GGA-PBE run on Fe3GaBi (space group R-3m, No. 166), under biaxial strain of +1.6% in the (0001) plane finished: cell parameter a = 5.450 Å, lattice constant c = 18.45 Å, theoretical density = 9.371 g/cm³, nearest-neighbor distance averaged over all atoms = 2.577 Å, minimum first-shell coordination distance d_min of Bi = 2.757 Å, maximum distance from Bi to its first-shell neighbors = 3.577 Å
GGA-PBEsol run on HfZrSiGe (space group Pm, No. 6), under biaxial strain of +1% in the (001) plane finished: density of electronic states g(E) within roughly 0.2 eV on either side of the Fermi level = 0.294 states/eV per atom, elastic strain energy = 2.501 meV per atom, avg. in-plane stress (+ = tension) = 2.491 GPa
GGA-PBE run on KSbSe2 (space group P2/c, No. 13), under biaxial strain of -4.5% in the (100) plane finished: V/N = 33 Å^3/atom; vs measured: unstrained KSbSe2 (P-1): volume 30.48 Å³/atom (diffraction)
GGA-PBE run on MoSiAs (space group P4/nmm, No. 129) finished: density of electronic states g(E) within roughly 0.2 eV on either side of the Fermi level = 0.595 states/eV per atom, G_H = 83.60 GPa, isotropic Young's modulus in the Voigt–Reuss–Hill (VRH) scheme = 213.7 GPa, C11 = 235.0 GPa, C12 = 136.2 GPa, C13 = 107.9 GPa